1. low cristobalite (silica), +0.75% (001) biaxial strain: non-SCC DFTB (tight binding) average volume per atom 14 Å³ per atom; vs expt.: unstrained SiO2 (P41212): volume 14.27 Å³/atom (diffraction)
2. Ni2SbBr (P-4m2, No. 115): PET-OMat-S (machine-learned potential) shear modulus (VRH average) 13.22 GPa, modulus of elasticity (Hill average) 36.65 GPa, elastic stiffness coefficient c11 73.04 GPa, elastic stiffness coefficient c12 21.68 GPa, elastic stiffness coefficient c13 50.52 GPa, elastic stiffness coefficient c33 148.4 GPa
3. InGa2Al3N6 (Cm, No. 8): GGA-PBEsol calculated bandgap 2.4 eV
4. SrGa2 (strontium digallide) (P6/mmm, No. 191), under uniaxial strain of +1.6% in the [1-100] direction: GGA-PBE density of electronic states g(E) within roughly 0.2 eV on either side of the Fermi level 0.459 states/eV per atom, mean Fermi velocity ⟨vF⟩ 5.319 10⁵ m/s
5. Na2TaNbO6 (R3): GGA-PBE lowest optical-branch frequency at the BZ center (negative for an imaginary mode) 79.34 cm^-1, mean electronic dielectric constant ε∞ 5.192
6. ZrSi4C5 (R3m): GFN1-xTB (tight binding) directionally averaged hole effective mass (harmonic mean) 1.310 m₀
7. Hf2SiGeO8 (I-4): GGA-PBEsol (remark: doubtful) directionally averaged hole effective mass (harmonic mean) 1.422 m₀
8. GaYO3 (R-3c, No. 167), cell parameters taken from GaInO3: HSE06@PBE calculated lowest direct band-gap energy E_dir 5.722 eV
9. SnS2 (tin disulfide), isolated sheet: GGA-PBEsol ionization potential 6.7 eV
10. B6P (R-3m), at 3 GPa: HSE06@PBE calculated lowest direct band-gap energy E_dir 3.485 eV
11. Ba3Ti2SnO9 (P4/mmm), +1.6% biaxial strain in the (100) plane: SevenNet-l3i5 (machine-learned potential) average volume per atom 14 Å³ per atom
12. MoRhIr2 (P3m1, No. 156): MS2 density of electronic states g(E) within roughly 0.2 eV on either side of the Fermi level 0.868 states/eV per atom, mean Fermi velocity ⟨vF⟩ 4.543 10⁵ m/s
13. Mo5Si3 (pentamolybdenum trisilicide) (I4/mcm, No. 140), cell parameters taken from Mo5Ge3: r²SCAN density of electronic states g(E) within roughly 0.4 eV on either side of the Fermi level 0.637 states/eV per atom
14. titanium dioxide (anatase), under uniaxial strain of -1.5% in the [001] direction: GGA-PBEsol calculated bandgap 2.0 eV; vs expt.: unstrained TiO2 (anatase, I41/amd): band gap 3.2 eV
15. WVS3Se (P3m1): PBE+D3(BJ) net magnetization 0.1 μB/atom
16. Pb3Hf2TiO9 (P4/mmm), at 8 GPa: GGA-PBE lattice parameter a 4.049 Å, unit cell dimension c 12.05 Å, density ρ 9.840 g/cm³, mean distance to the closest neighbouring atom 2.156 Å, minimum first-shell distance around O 1.900 Å, maximum distance from O to its first-shell neighbors 2.074 Å